At the HSE06 level, Ba3Sr(O2)4 [C2/m] shows a calculated VBM–CBM gap of 3.95 eV.

At the r²SCAN+rVV10 level, Cs2AuIn6 [I4/mmm] shows an area-averaged γ of the equilibrium crystal shape (ECS) of 0.27 J m⁻², a fraction of the Wulff shape covered by the predominant {hkl} family of 56 %, a flatness of the Wulff construction of 2.59, an equilibrium crystal shape (ECS) elongation of 1, an equilibrium crystal shape (ECS) sphericity Ψ of 0.79 and a formation energy ΔE$_f$ for a 5 nm crystallite of -0.159 eV atom⁻¹.

At the r²SCAN+rVV10 level, CrV2W3O17 [P1] shows a ΔE$_f$ of -2.24 eV atom⁻¹.

At the r²SCAN level, Li$_2$Ba$_2$CdTe$_3$F$_2$ [Imm2] shows a net magnetization of 0.00 μB/atom.

According to r²SCAN, CaCdTe$_2$O$_8$ [P2/c] has a bulk modulus K of 104 GPa.

At the r²SCAN+rVV10 level, TlZnOF$_3$ [Pmn2$_1$] shows a ΔE$_f$ of -1.95 eV atom⁻¹.

At the a learned potential (on structures that it relaxed and DFT didn't) level, BiInO$_3$ (bismuth indium oxide) [R3c] (ion: O, by: vacancy, directions: 3) shows a 3D percolation barrier for oxygen vacancy hopping, computed with a machine-learning force field (MLFF) of 0.39 eV.

At the r²SCAN level, Sc$_3$Ni$_7$B$_2$ (scandium nickel boride) [P6$_3$/mmc] (face: (0 0 1)) shows an A({001})/A$_{total}$ from the Wulff construction of 7 %.

According to the study of doping limits (r²SCAN, against HSE06's band edges), SrCa(O$_2$)$_2$ [C2] has a p-type doping limit above the VBM of -0.41 eV.

At the r²SCAN level, NaTl$_3$Ag$_2$Mg$_2$Hg$_2$S$_{10}$ [C222] shows a ΔE$_f$ of -0.59 eV atom⁻¹.

According to HSE06, TlAsS2 [R-3] has a calculated lowest direct bandgap of 2.51 eV, a calculated band-gap energy (incl. SOC) of 2.23 eV, a crystallographic density D$_x$ of 4.62 g/cm3 and an energy above the convex hull of competing phases of 27 meV atom⁻¹. Measurements on TlAsS2 (lorandite, P21/c) find a band gap of 2.25 eV (single crystal, polarized optical spectroscopy). Measurements on TlAsS2 (phase not stated) find a density of 5.53 g/cm³.

At the rev-vdW-DF2 level, InOCl [Pmmn] shows a cell volume per atom of 19.8 Å3/atom.

At the BEEF-vdW, on RPBE's structures level, a (001) slab of intermetallic HfZrAu$_2$ [P4mm] (slab: large) shows a H adsorption energy (BEEF-vdW) of 0.20 eV, a BEEF-vdW-computed energy of adsorption for OH of -0.66 eV and a BEEF-vdW adsorption energy difference E$_{ads}$(H) − E$_{ads}$(OH) of 0.86 eV.

According to r²SCAN, Hf3Zr6Pb2C6 [P-31m] has a crystallographic density D$_x$ of 8.97 g/cm3, an energy above the convex hull of competing phases of 71 meV atom⁻¹, a cohesive energy (E$_{coh}$) of 7.00 eV atom⁻¹ and an electronic DOS g(E$_F$) of 0.29 per eV per atom.

According to r²SCAN+rVV10, with faces that a learned potential relaxed and DFT didn't, Cu$_3$PSe$_4$ [P$\bar{4}$3m] has an E$_f$ (5 nm NP, from slabs relaxed by MLIP, not DFT) of -0.093 eV atom⁻¹.

According to r²SCAN, intermetallic FeNi$_6$Pt$_2$ [C2/m] has a ΔE$_f$ of -0.12 eV atom⁻¹.